## ZrTi2Pt2NiGe3 (Imm2)
r2SCAN+rVV10 results
theoretical energy gap: 0.9 eV

## ZrS3 (zirconium sulfide) (P21/m)
DD-RSH-CAM results
theoretical energy gap: 2.2 eV
observed: band gap = 1.91 eV

## C2H8CdI2N4S2 (P21/c)
DFT-PBEsol results
theoretical energy gap: 3.1 eV
observed: optical gap = 3.83 eV (ultraviolet cut-off of the transmission spectrum)

## AlGaN2 (aluminum gallium nitride) (P3m1)
ωB97X results
theoretical energy gap: 8.3 eV